How well do first-principles methods describe antiperovskite Mn3IrN (Pm-3m)?

Volume
- calculated, r2SCAN: 12.14 Å³/atom
- lab: 11.98 Å³/atom (diffraction)